Calculated properties

B2 CoFe (Pm-3m), +3% biaxial strain in the (110) plane
functional: PET-OMat-S (machine-learned potential)
volume: 12 Å³/atom
measured: unstrained CoFe (Pm-3m): volume = 11.66 Å³/atom (diffraction)

C2In2NbZr3 (P3m1)
functional: MACE-MPA-0 (machine-learned potential)
elastic constant C44: 74.97 GPa
Poisson's ratio (Hill average): 0.268
longitudinal speed of sound in a polycrystal: 5.723 km/s
transverse speed of sound in a polycrystal: 3.222 km/s
elastic Debye temperature: 409.1 K

Sb2Te3 (R-3c)
functional: PET-OMAD-S (machine-learned potential)
remark: doubtful: the cell is unstable against strain in DFT
shear modulus (Hill average): 8.91 GPa
Young's modulus (Hill average): 24.75 GPa
elastic constant C11: 44.20 GPa
elastic constant C12: 29.19 GPa
elastic constant C13: 34.69 GPa
elastic constant C33: 55.02 GPa
measured: Sb2Te3 (R-3m): shear modulus = 18 GPa (polycrystal, 300 K, resonant ultrasound), Young's modulus = 45 GPa (polycrystal, 300 K, resonant ultrasound)

CaK2Se2 (P-3m1), +0.8% biaxial strain in the (10-10) plane
functional: PET-OMat-S (machine-learned potential)
energy relative to the unstrained cell: 0.384 meV/atom
mean in-plane stress, positive in tension: 0.222 GPa

Ca2MoN4Sr (Pmn2_1)
functional: r2SCAN
volume: 17 Å³/atom

C10H10Cl2CdN6O2 (P-1), at 1 GPa
functional: rVV10
lowest optical phonon at the zone centre (negative if imaginary): 26.38 cm⁻¹

Cd5SSeTe3 (R3m), R3m order with 7% unlike pairs
functional: PBEsol
energy relative to the R3m order with 14% unlike pairs: -0.075 meV/atom

Cd2Hg2SeTe3 (P3m1)
functional: MACE-MPA-0 (machine-learned potential)
bulk modulus: 34 GPa

BFe3 (Pnma)
functional: r2SCAN
density of states within about 0.4 eV of the Fermi level: 0.469 states/eV per atom
spin polarisation near the Fermi level: -38.70 %
largest spin moment on one atom: 2.736 μB

BaCa2MgO8Si2 (P-3m1)
functional: r2SCAN
energy of formation: -3.3 eV/atom

Ag4CdHgSn2S4Se4 (P1)
functional: HSE06
longest distance from Sn to its first shell of neighbours: 2.548 Å

AsNiO2 (P1), spins ferromagnetic
functional: HSE06
computed band gap: 1.5 eV